Mo2NbCN2 (#156) by optB88-vdW -> calculated band-gap energy 0.00 eV
Pb2LaNbO6 (Pmm2) by MACE-MPA-0 (machine-learned potential) -> atomic volume 18.2 Å³ per atom
ordered CoGe1.75Si0.25 (#5), uniaxially strained by -1.5% along [100] by DFT-PBE -> cell length a 10.68 Å, b-axis lattice constant 5.663 Å, c 5.662 Å, mass density 7.491 g/cc, mean distance to the closest neighbouring atom 2.436 Å, min. Si–1NN distance 2.408 Å
MgLa6Al (P4/mmm) by DFT-PBEsol -> cell length a 4.951 Å, c 9.898 Å, mass density 6.054 g/cc, mean distance to the closest neighbouring atom 3.455 Å
ordered TiS1.5Se0.5, 2D slab, uniaxially strained by -1% along a shortest lattice vector by DFT (LDA) -> electron affinity 6.07 eV
cubic BTO, -1.2% (001) biaxial strain by SCAN (remark: doubtful) -> hole effective mass mh* harmonically averaged over directions 1.206 m_e
SrGa2 (P6/mmm) by DFT (LDA) -> atomic volume 24.0 Å³ per atom
spinel magnesium orthosilicate by r²SCAN+D4 -> calculated Eg (direct) 6.044 eV [expt.: Mg2SiO4 (forsterite, Pnma): band gap 8.7 eV (300 K, normal-incidence specular reflectance)]
GaY2H9 (#164) by DFT-PBE -> mass density 2.241 g/cc, mean distance to the closest neighbouring atom 1.896 Å, cell length a 5.620 Å, c 6.952 Å, ⟨dNN⟩ (Y site, 6-fold coordination) 2.123 Å
NiCuAl (#156), under biaxial strain of +3.6% in the (10-10) plane, other dimensions fixed by DFT-PBE -> density of states at the Fermi level 0.528 states/eV per atom, average Fermi velocity 5.030 10⁵ m/s, average in-plane normal stress (+ tensile, − compressive) 9.800 GPa
iron platinum (#221) by DFT (r2SCAN) (remark: not the ground state) -> atomic volume 14.2 Å³ per atom [expt.: FePt (P4/mmm): volume 13.70 Å³/atom (diffraction)]
Pb6Sn2Se3Te5 (Amm2) by DFT-PBEsol -> atomic volume 30.9 Å³ per atom
PbGe2C (P3m1) by rev-vdW-DF2 -> mass density 7.518 g/cc, mean distance to the closest neighbouring atom 2.215 Å, cell length a 3.243 Å, c 8.841 Å, mean radius of the first coordination shell around the lead site 2.896 Å
β-manganese pyrovanadate (#12), +2% (100) biaxial strain by DFT (r2SCAN) -> largest on-site spin moment 4.377 Bohr magnetons, E_strained − E_unstrained 4.878 meV atom⁻¹, average in-plane normal stress (+ tensile, − compressive) 3.256 GPa [expt.: unstrained Mn2V2O7 (alpha, triclinic, P-1): ordered moment 5.19 μB (single crystal, for Mn, 4 K, single-crystal neutron diffraction refinement)]
Hf2Zr5N7 (R-3m) by SevenNet-0 (machine-learned potential) (remark: without LO-TO splitting) -> ω_max(Γ) 498 cm-1
L12 NiPt3 (Pm-3m) by DFT-PBEsol -> mass density 19.10 g/cc, mean distance to the closest neighbouring atom 2.705 Å, cell length a 3.825 Å, ⟨dNN⟩ (Ni site, 12-fold coordination) 2.705 Å